DFT results

Calculations on beta-NaFeO2-type cadmium germanium nitride (temperature: 300) with r2SCAN yield a max. principal κL (300 K, BTE, r2SCAN) of 27.41 W m⁻¹ K⁻¹, a r2SCAN-BTE orientationally averaged lattice thermal conductivity at room temperature in the isotopically pure limit of 26.97 W m⁻¹ K⁻¹, a four-phonon scattering fraction for heat-carrying modes at room temperature from the Boltzmann transport equation with r2SCAN of 3.9 %, a κ-weighted median phonon MFP (r2SCAN, BTE, 300 K) of 502.8 nm, a κ_lat along the a axis at room temperature from the phonon Boltzmann equation in r2SCAN of 23.47 W m⁻¹ K⁻¹ and a lattice thermal cond. κ_latt ∥ b (T = 300 K, r2SCAN, Boltzmann eq.) of 27.41 W m⁻¹ K⁻¹.

With r2SCAN, we obtain for AuInSiTe4 in P222, no. 16 a max. principal κL (300 K, BTE, r2SCAN) of 1.01 W m⁻¹ K⁻¹.

Calculations on the barium bismuth oxide BaBi2O6 in P-31m, no. 162 with r2SCAN yield a max. principal κL (300 K, BTE, r2SCAN) of 4.95 W m⁻¹ K⁻¹.

Calculations on the lutetium magnesium chromium oxide LuMgCrO4 in Imma, no. 74 (temperature: 300) with r2SCAN (remark: without scattering by spins) yield a max. principal κL (300 K, BTE, r2SCAN) of 18.93 W m⁻¹ K⁻¹, a r2SCAN-BTE orientationally averaged lattice thermal conductivity at room temperature in the isotopically pure limit of 18.05 W m⁻¹ K⁻¹, a κ_lat along the a axis at room temperature from the phonon Boltzmann equation in r2SCAN of 18.93 W m⁻¹ K⁻¹, a lattice thermal cond. κ_latt ∥ b (T = 300 K, r2SCAN, Boltzmann eq.) of 17.95 W m⁻¹ K⁻¹ and a c-axis phonon thermal conductivity κph at room temperature (Boltzmann transport equation, r²SCAN meta-GGA) of 17.02 W m⁻¹ K⁻¹.

Calculations on the gallium zirconium oxide Ga4Zr3O12 in C2/m, no. 12 (temperature: 300) with r2SCAN yield a max. principal κL (300 K, BTE, r2SCAN) of 9.71 W m⁻¹ K⁻¹, a r2SCAN-BTE orientationally averaged lattice thermal conductivity at room temperature in the isotopically pure limit of 6.78 W m⁻¹ K⁻¹, a four-phonon scattering fraction for heat-carrying modes at room temperature from the Boltzmann transport equation with r2SCAN of 7.0 %, a κ-weighted median phonon MFP (r2SCAN, BTE, 300 K) of 35.8 nm, a κ_lat along the a axis at room temperature from the phonon Boltzmann equation in r2SCAN of 6.18 W m⁻¹ K⁻¹ and a lattice thermal cond. κ_latt ∥ b (T = 300 K, r2SCAN, Boltzmann eq.) of 9.71 W m⁻¹ K⁻¹.

Calculations on the cesium potassium rhenium nitride Cs3KRe2N6 in Aem2, no. 39 with r2SCAN yield a max. principal κL (300 K, BTE, r2SCAN) of 1.73 W m⁻¹ K⁻¹.

With r2SCAN, we obtain for PdGe2O6 in Pbcn, no. 60 a max. principal κL (300 K, BTE, r2SCAN) of 29.72 W m⁻¹ K⁻¹.

With r2SCAN, we obtain for calcite-type scandium borate (temperature: 300) a max. principal κL (300 K, BTE, r2SCAN) of 18.31 W m⁻¹ K⁻¹, a r2SCAN-BTE orientationally averaged lattice thermal conductivity at room temperature in the isotopically pure limit of 18.11 W m⁻¹ K⁻¹, a four-phonon scattering fraction for heat-carrying modes at room temperature from the Boltzmann transport equation with r2SCAN of 4.8 %, a κ-weighted median phonon MFP (r2SCAN, BTE, 300 K) of 33.0 nm, a κ_lat along the a axis at room temperature from the phonon Boltzmann equation in r2SCAN of 18.31 W m⁻¹ K⁻¹ and a lattice thermal cond. κ_latt ∥ b (T = 300 K, r2SCAN, Boltzmann eq.) of 18.31 W m⁻¹ K⁻¹. In experiments on it, the thermal conductivity is 23 W/(m K) (along c, 300 K, absolute steady-state longitudinal heat flow).

With r2SCAN, we obtain for ZnGa2GeN4 in I-42m, no. 121 (temperature: 300, grain: 20) a max. principal κL (300 K, BTE, r2SCAN) of 91.72 W m⁻¹ K⁻¹, a r2SCAN-BTE orientationally averaged lattice thermal conductivity at room temperature in the isotopically pure limit of 97.88 W m⁻¹ K⁻¹, a four-phonon scattering fraction for heat-carrying modes at room temperature from the Boltzmann transport equation with r2SCAN of 3.5 %, a κ-weighted median phonon MFP (r2SCAN, BTE, 300 K) of 354.4 nm, a κ_lat along the a axis at room temperature from the phonon Boltzmann equation in r2SCAN of 86.79 W m⁻¹ K⁻¹ and a lattice thermal cond. κ_latt ∥ b (T = 300 K, r2SCAN, Boltzmann eq.) of 86.79 W m⁻¹ K⁻¹.

With r2SCAN, we obtain for AgGaGeSiP4 in I-4, no. 82 (temperature: 300, grain: 50) a max. principal κL (300 K, BTE, r2SCAN) of 18.91 W m⁻¹ K⁻¹, a r2SCAN-BTE orientationally averaged lattice thermal conductivity at room temperature in the isotopically pure limit of 18.48 W m⁻¹ K⁻¹, a four-phonon scattering fraction for heat-carrying modes at room temperature from the Boltzmann transport equation with r2SCAN of 8.4 %, a κ-weighted median phonon MFP (r2SCAN, BTE, 300 K) of 396.0 nm, a κ_lat along the a axis at room temperature from the phonon Boltzmann equation in r2SCAN of 18.91 W m⁻¹ K⁻¹ and a lattice thermal cond. κ_latt ∥ b (T = 300 K, r2SCAN, Boltzmann eq.) of 18.91 W m⁻¹ K⁻¹.

Calculations on CuNb3O8 in Ibam (temperature: 300) with r2SCAN yield a max. principal κL (300 K, BTE, r2SCAN) of 3.66 W m⁻¹ K⁻¹, a r2SCAN-BTE orientationally averaged lattice thermal conductivity at room temperature in the isotopically pure limit of 3.13 W m⁻¹ K⁻¹, a four-phonon scattering fraction for heat-carrying modes at room temperature from the Boltzmann transport equation with r2SCAN of 10.5 %, a κ-weighted median phonon MFP (r2SCAN, BTE, 300 K) of 3.2 nm, a κ_lat along the a axis at room temperature from the phonon Boltzmann equation in r2SCAN of 3.66 W m⁻¹ K⁻¹ and a lattice thermal cond. κ_latt ∥ b (T = 300 K, r2SCAN, Boltzmann eq.) of 3.20 W m⁻¹ K⁻¹.

Calculations on LiGaGe2N4 in Pmn21, no. 31 (temperature: 300) with r2SCAN yield a max. principal κL (300 K, BTE, r2SCAN) of 75.29 W m⁻¹ K⁻¹, a r2SCAN-BTE orientationally averaged lattice thermal conductivity at room temperature in the isotopically pure limit of 73.35 W m⁻¹ K⁻¹, a four-phonon scattering fraction for heat-carrying modes at room temperature from the Boltzmann transport equation with r2SCAN of 1.9 %, a κ-weighted median phonon MFP (r2SCAN, BTE, 300 K) of 306.5 nm, a κ_lat along the a axis at room temperature from the phonon Boltzmann equation in r2SCAN of 70.13 W m⁻¹ K⁻¹ and a lattice thermal cond. κ_latt ∥ b (T = 300 K, r2SCAN, Boltzmann eq.) of 52.53 W m⁻¹ K⁻¹.

With r2SCAN, we obtain for the magnesium cobalt rhodium sulfide MgCoRhS4 in Imma, no. 74 (temperature: 300) a max. principal κL (300 K, BTE, r2SCAN) of 23.27 W m⁻¹ K⁻¹, a r2SCAN-BTE orientationally averaged lattice thermal conductivity at room temperature in the isotopically pure limit of 22.09 W m⁻¹ K⁻¹, a four-phonon scattering fraction for heat-carrying modes at room temperature from the Boltzmann transport equation with r2SCAN of 3.1 %, a κ-weighted median phonon MFP (r2SCAN, BTE, 300 K) of 141.5 nm, a κ_lat along the a axis at room temperature from the phonon Boltzmann equation in r2SCAN of 20.04 W m⁻¹ K⁻¹ and a lattice thermal cond. κ_latt ∥ b (T = 300 K, r2SCAN, Boltzmann eq.) of 23.27 W m⁻¹ K⁻¹.

With r2SCAN, we obtain for MgZnB24C4 in Imm2, no. 44 (temperature: 300) a max. principal κL (300 K, BTE, r2SCAN) of 22.96 W m⁻¹ K⁻¹, a r2SCAN-BTE orientationally averaged lattice thermal conductivity at room temperature in the isotopically pure limit of 20.14 W m⁻¹ K⁻¹, a four-phonon scattering fraction for heat-carrying modes at room temperature from the Boltzmann transport equation with r2SCAN of 6.0 %, a κ-weighted median phonon MFP (r2SCAN, BTE, 300 K) of 22.3 nm, a κ_lat along the a axis at room temperature from the phonon Boltzmann equation in r2SCAN of 18.26 W m⁻¹ K⁻¹ and a lattice thermal cond. κ_latt ∥ b (T = 300 K, r2SCAN, Boltzmann eq.) of 8.74 W m⁻¹ K⁻¹.

Calculations on the indium gallium arsenide InGa2As3 in I-4m2, no. 119 (temperature: 300) with r²SCAN+rVV10 yield a max. principal κL (300 K, BTE, r2SCAN) of 22.53 W m⁻¹ K⁻¹, a r2SCAN-BTE orientationally averaged lattice thermal conductivity at room temperature in the isotopically pure limit of 20.18 W m⁻¹ K⁻¹, a four-phonon scattering fraction for heat-carrying modes at room temperature from the Boltzmann transport equation with r2SCAN of 11.2 %, a κ-weighted median phonon MFP (r2SCAN, BTE, 300 K) of 187.5 nm, a κ_lat along the a axis at room temperature from the phonon Boltzmann equation in r2SCAN of 22.53 W m⁻¹ K⁻¹ and a lattice thermal cond. κ_latt ∥ b (T = 300 K, r2SCAN, Boltzmann eq.) of 22.53 W m⁻¹ K⁻¹.

Calculations on the mercury cadmium selenide HgCd3Se4 in I-42m, no. 121 (temperature: 300) with r²SCAN+rVV10 yield a max. principal κL (300 K, BTE, r2SCAN) of 1.10 W m⁻¹ K⁻¹, a r2SCAN-BTE orientationally averaged lattice thermal conductivity at room temperature in the isotopically pure limit of 1.09 W m⁻¹ K⁻¹, a 4ph share of heat-carrying phonon scattering at room temperature in vdW-corrected r2SCAN of 43 %, a κ-weighted median phonon MFP (r2SCAN, BTE, 300 K) of 8.8 nm, a κ_lat along the a axis at room temperature from the phonon Boltzmann equation in r2SCAN of 1.07 W m⁻¹ K⁻¹ and a lattice thermal cond. κ_latt ∥ b (T = 300 K, r2SCAN, Boltzmann eq.) of 1.07 W m⁻¹ K⁻¹.

Calculations on BeAl2SiN4 in I-4, no. 82 (temperature: 300, grain: 20) with r2SCAN yield a max. principal κL (300 K, BTE, r2SCAN) of 135.17 W m⁻¹ K⁻¹, a r2SCAN-BTE orientationally averaged lattice thermal conductivity at room temperature in the isotopically pure limit of 132.55 W m⁻¹ K⁻¹, a four-phonon scattering fraction for heat-carrying modes at room temperature from the Boltzmann transport equation with r2SCAN of 1.7 %, a κ-weighted median phonon MFP (r2SCAN, BTE, 300 K) of 177.2 nm, a κ_lat along the a axis at room temperature from the phonon Boltzmann equation in r2SCAN of 135.17 W m⁻¹ K⁻¹ and a lattice thermal cond. κ_latt ∥ b (T = 300 K, r2SCAN, Boltzmann eq.) of 135.17 W m⁻¹ K⁻¹.

With r²SCAN+rVV10, we obtain for PtSiS in Pca21, no. 29 (temperature: 300) a max. principal κL (300 K, BTE, r2SCAN) of 44.31 W m⁻¹ K⁻¹, a r2SCAN-BTE orientationally averaged lattice thermal conductivity at room temperature in the isotopically pure limit of 38.98 W m⁻¹ K⁻¹, a four-phonon scattering fraction for heat-carrying modes at room temperature from the Boltzmann transport equation with r2SCAN of 4.0 %, a κ-weighted median phonon MFP (r2SCAN, BTE, 300 K) of 216.9 nm, a κ_lat along the a axis at room temperature from the phonon Boltzmann equation in r2SCAN of 40.09 W m⁻¹ K⁻¹ and a lattice thermal cond. κ_latt ∥ b (T = 300 K, r2SCAN, Boltzmann eq.) of 29.28 W m⁻¹ K⁻¹.

Calculations on HgCdTe2 in R3m with r2SCAN yield a max. principal κL (300 K, BTE, r2SCAN) of 1.33 W m⁻¹ K⁻¹.

Calculations on NaLuF4 (sodium lutetium fluoride) in P3, no. 143 (temperature: 300) with r2SCAN yield a max. principal κL (300 K, BTE, r2SCAN) of 2.65 W m⁻¹ K⁻¹, a r2SCAN-BTE orientationally averaged lattice thermal conductivity at room temperature in the isotopically pure limit of 2.21 W m⁻¹ K⁻¹, a four-phonon scattering fraction for heat-carrying modes at room temperature from the Boltzmann transport equation with r2SCAN of 6.0 %, a κ-weighted median phonon MFP (r2SCAN, BTE, 300 K) of 24.2 nm, a κ_lat along the a axis at room temperature from the phonon Boltzmann equation in r2SCAN of 1.99 W m⁻¹ K⁻¹ and a lattice thermal cond. κ_latt ∥ b (T = 300 K, r2SCAN, Boltzmann eq.) of 1.99 W m⁻¹ K⁻¹.

With r²SCAN+rVV10, we obtain for AlGe2Si2As in P3m1, no. 156 (temperature: 300) a max. principal κL (300 K, BTE, r2SCAN) of 97.37 W m⁻¹ K⁻¹, a r2SCAN-BTE orientationally averaged lattice thermal conductivity at room temperature in the isotopically pure limit of 113.35 W m⁻¹ K⁻¹, a four-phonon scattering fraction for heat-carrying modes at room temperature from the Boltzmann transport equation with r2SCAN of 13.2 %, a κ-weighted median phonon MFP (r2SCAN, BTE, 300 K) of 558.6 nm, a κ_lat along the a axis at room temperature from the phonon Boltzmann equation in r2SCAN of 97.37 W m⁻¹ K⁻¹ and a lattice thermal cond. κ_latt ∥ b (T = 300 K, r2SCAN, Boltzmann eq.) of 97.37 W m⁻¹ K⁻¹.

With r2SCAN, we obtain for delafossite AuAlO2 in R-3m, no. 166 (temperature: 300) a max. principal κL (300 K, BTE, r2SCAN) of 40.82 W m⁻¹ K⁻¹, a r2SCAN-BTE orientationally averaged lattice thermal conductivity at room temperature in the isotopically pure limit of 39.02 W m⁻¹ K⁻¹, a four-phonon scattering fraction for heat-carrying modes at room temperature from the Boltzmann transport equation with r2SCAN of 11.9 %, a κ-weighted median phonon MFP (r2SCAN, BTE, 300 K) of 48.7 nm, a κ_lat along the a axis at room temperature from the phonon Boltzmann equation in r2SCAN of 40.82 W m⁻¹ K⁻¹ and a lattice thermal cond. κ_latt ∥ b (T = 300 K, r2SCAN, Boltzmann eq.) of 40.82 W m⁻¹ K⁻¹.

With r2SCAN, we obtain for the copper cobalt aluminum oxide Cu3CoAl2O6 in C2/m, no. 12 (temperature: 300) a max. principal κL (300 K, BTE, r2SCAN) of 92.42 W m⁻¹ K⁻¹, a r2SCAN-BTE orientationally averaged lattice thermal conductivity at room temperature in the isotopically pure limit of 64.85 W m⁻¹ K⁻¹, a four-phonon scattering fraction for heat-carrying modes at room temperature from the Boltzmann transport equation with r2SCAN of 8.8 %, a κ-weighted median phonon MFP (r2SCAN, BTE, 300 K) of 155.8 nm, a κ_lat along the a axis at room temperature from the phonon Boltzmann equation in r2SCAN of 50.65 W m⁻¹ K⁻¹ and a lattice thermal cond. κ_latt ∥ b (T = 300 K, r2SCAN, Boltzmann eq.) of 48.46 W m⁻¹ K⁻¹.

With r²SCAN+rVV10, we obtain for CuCdMnPtO6 in Pmma, no. 51 (temperature: 300) (remark: without scattering by spins) a max. principal κL (300 K, BTE, r2SCAN) of 28.27 W m⁻¹ K⁻¹, a r2SCAN-BTE orientationally averaged lattice thermal conductivity at room temperature in the isotopically pure limit of 18.89 W m⁻¹ K⁻¹, a κ_lat along the a axis at room temperature from the phonon Boltzmann equation in r2SCAN of 15.49 W m⁻¹ K⁻¹, a lattice thermal cond. κ_latt ∥ b (T = 300 K, r2SCAN, Boltzmann eq.) of 28.27 W m⁻¹ K⁻¹ and a c-axis phonon thermal conductivity κph at room temperature (Boltzmann transport equation, r²SCAN meta-GGA) of 11.88 W m⁻¹ K⁻¹.